First-principles data

According to DFT-PBE, Sn3Zn3Pt4 in No. 10 has a volume of 19.0 Å³ per atom.
According to DFT-r2SCAN, alpha-titanium in No. 194 has a volume of 17.3 Å³ per atom. In experiments on it, the volume is 17.66 Å³/atom (diffraction).
At the DFT-r2SCAN level, CuNb in No. 123 shows a volume of 14.8 Å³ per atom.
According to DFT-PBE, GaCuI4 in No. 82 (+2.25% biaxial strain in the (001) plane) has a volume of 43.1 Å³ per atom. Experimentally, unstrained GaCuI4 (I-4) has a volume of 35.91 Å³/atom (diffraction).